Calculated properties

TiSiO$_{4}$ (P2) / r2SCAN meta-GGA (remark: doubtful: it includes the strain energy of another functional's geometry) / enthalpy of formation -3.1 eV per atom
CaSnO2, sheet / DFT (PBE) / calculated min. direct gap 1.955 eV
MoZrBa$_{2}$O$_{6}$ (Fm-3m) / PW91 / total magnetic moment per atom 0.1 μ_B/atom
MoTaAs3 (C2/m), +1% uniaxial strain along [100] / DFT (PBE) / distance from Mo to its farthest first-shell neighbor 2.625 angstrom / average strain perpendicular to the loading direction -0.298 %
NbAlSr$_{3}$O$_{7}$ (I4mm) / MACE-MPA-0 (machine-learned potential) / lowest optical-branch frequency at the BZ center (negative for an imaginary mode) 72.49 cm-1
BiInNi$_{2}$ (P4mm) / DFT (PBEsol) / volume per atom 17 Å³/atom
YbMg2Sb2 (P-3m1, #164), ε_biax = -0.75% in the (0001) plane / PET-OMat-S (machine-learned potential) (remark: doubtful: it relaxed to a cell whose proportions differ from the given one's by over 8%; without LO-TO splitting) / maximum zone-center phonon frequency (no LO-TO splitting) 227 cm-1
Zr$_{3}$Hf$_{2}$C$_{5}$ (R-3m) / DFT (PBE) / volume per atom 13 Å³/atom
ScPb2SbO6 (P4/mmm), +3.6% biaxial strain in the (100) plane, other dimensions held / DFT (PBE) / electron effective mass m* 0.37 m₀
FeMgBaH$_{6}$ (F-43m) / DFT (PBEsol) / static ε$_{r}$ 79
Pb$_{3}$C$_{2}$Ge (P2$_{1}$) / DFT (PBE) / enthalpy of formation 1.1 eV per atom
W$_{2}$Si$_{3}$C$_{5}$ (I-4m2), ε$_{biax}$ = -1% in the (001) plane / r2SCAN meta-GGA / lattice parameter a 3.115 angstrom / unit-cell edge length c 23.27 angstrom / density 7.529 g/cc / average distance from each atom to its closest neighbor 1.917 angstrom / shortest W–neighbor distance in the first coordination shell 1.983 angstrom / distance from W to its farthest first-shell neighbor 2.068 angstrom
ZrBr$_{4}$ (P2/c) / DFT-LDA (remark: doubtful) / reciprocal of the direction-averaged inverse hole effective mass 1.160 m₀
Cu$_{2}$GeO$_{2}$ (C2/c) / r2SCAN meta-GGA (remark: doubtful: it includes the strain energy of another functional's geometry) / enthalpy of formation -0.7 eV per atom
PbFCl (P6$_{3}$/mmc), +1% [0001] uniaxial strain / DFT (PBE) / electron effective mass m* 0.60 m₀
AlGaO$_{3}$ (R32), under an applied pressure of 2.5 GPa / PET-OMAD-S (machine-learned potential) / lowest optical-branch frequency at the BZ center (negative for an imaginary mode) 192.5 cm-1
MgZnSe2 (Cm) / r2SCAN meta-GGA (remark: doubtful: it includes the strain energy of another functional's geometry) / enthalpy of formation -1.1 eV per atom
Sr2TiRuO6 (P4/mmm) / DFT (PBEsol) / density of states within about 0.2 eV of the Fermi energy 0.343 states/eV per atom / maximum spin magnetic moment on a single atom 0.047 μB
GaAgSSe (P3m1) / PBE+D3(BJ)-ATM / density of states within about 0.2 eV of the Fermi energy 0.553 states/eV per atom
NiPtCoFe (Pmm2), -1.6% [010] uniaxial strain / vdW-DF-C09 / density of states within about 0.2 eV of the Fermi energy 1.042 states/eV per atom / Fermi-surface average of v$_{F}$ 2.757 10⁵ m/s / spin polarization around the Fermi energy -58.76 % / maximum spin magnetic moment on a single atom 2.714 μB
hexagonal-diamond Ge (P6$_{3}$/mmc), +1% [11-20] uniaxial strain / Tersoff (force field) (remark: without LO-TO splitting) / maximum zone-center phonon frequency (no LO-TO splitting) 329 cm-1 [measured: unstrained Ge (4-layer polytype, P63/mmc): highest zone-centre phonon 299 cm⁻¹ (powder, Raman)]
Nb4S3Se5 (P3m1), -3% biaxial strain in the (0001) plane / PBE+D3(BJ) / lattice parameter a 3.276 angstrom / unit-cell edge length c 24.20 angstrom / density 6.367 g/cc / average distance from each atom to its closest neighbor 2.509 angstrom / shortest Nb–neighbor distance in the first coordination shell 2.445 angstrom / distance from Nb to its farthest first-shell neighbor 2.582 angstrom
MoSe$_{2}$, two-dimensional crystal, uniaxial strain of +0.5% in the sheet plane, transverse to the shortest primitive vector / HSE06 hybrid DFT / EA 3.7 eV
B20 RuGe, ε$_{biax}$ = -1% in the (111) plane / SevenNet-0 (machine-learned potential) / ΔE vs. the undeformed cell 1.298 meV atom⁻¹ / average in-plane stress (tensile positive) -1.503 GPa
Sn$_{2}$GeSiO$_{8}$ (C2), -1.5% biaxial strain parallel to (001), zero out-of-plane strain / DFT (PBEsol) (remark: doubtful) / reciprocal of the direction-averaged inverse hole effective mass 5.958 m₀
PdMgF$_{4}$ (Cmmm), ε$_{biax}$ = +1% in the (010) plane / PET-MAD-S 1.6 (machine-learned potential) / volume per atom 13 Å³/atom
HfZrSi2O8 (C222), +1% uniaxial strain along [100] / DFT-LDA / ΔE vs. the undeformed cell 0.598 meV atom⁻¹ / stress along the uniaxial loading direction (positive for tension) 1.901 GPa
PbF$_{2}$ (Fm-3m) / DFT (PBE) / volume per atom 18 Å³/atom [measured: volume 17.46 Å³/atom (diffraction)]
Pb2ZrHfO6 (I4mm) / vdW-DF-cx / calculated energy band gap 2.2 eV
Ba2YInSe5 (Cmc21) / r2SCAN meta-GGA / reciprocal of the direction-averaged inverse hole effective mass 0.528 m₀
AcH$_{2}$ (Fm-3m), -2.25% [111] uniaxial strain / r2SCAN meta-GGA / lowest optical-branch frequency at the BZ center (negative for an imaginary mode) 788.0 cm-1
HfSiO$_{4}$ (Cmmm) / DFT (PBE) / calculated min. direct gap 1.940 eV